formula	symmetry	system	method	calculated band gap [eV]	measured
Fe4Rh5Cu	P4/mmm	(101)-oriented surface, 8.8 Å thin film	HSE06	0.00	-
MgSnAt4	C2/m	two-dimensional (2D) nanosheet, 1L	rVV10	1.77	-
MgZrPd2	P4/mmm	-	HSE06	0.00	-
CuBiO2	C2/m	(010)-oriented surface, 9.0 Å thin film	HISS	2.49	-
BaPt2CuGa4	R-3m	-	r²SCAN+SOC	0.00	-
NbGaF6	Fm-3m	(001)-oriented surface, 13.4 Å thin film	HSE06	3.80	-
Ni6In2N	Fm-3m	(111)-oriented surface, 8.7 Å thin film	HSE06	0.00	-
RuPdAs	F-43m	-	HSEsol+SOC	0.00	-
Ca2MgSbBi	Cmc2_1	(010)-oriented surface, 8.7 Å thin film	r2SCAN	0.74	-
β-tellurium trioxide	-	(10-10)-oriented surface, 7.2 Å thin film	LDA	0.91	bulk TeO3 (VF3-type rhombohedral (phase I, beta-TeO3), R-3c): band gap = 3.25 eV (powder)
Nb3MoRu2	Cmmm	(100) surface, 8.9 Å film	HISS	0.00	-
SrPdIn	Pnma	(001)-oriented surface, 16.9 Å thin film	HSE06	0.00	-
Co2RhPd12	C2/m	-	HISS	0.00	-
KAg3ZrS4	P-43m	-	evGW0@PBEsol	2.40	-
rock-salt CdTe	Fm-3m	-	M06-SX	0.00	CdTe (phase not stated): band gap = 1.44 eV (298 K, one of two polymorphs)
CdHg4SeTe4	Imm2	-	HISS	0.41	-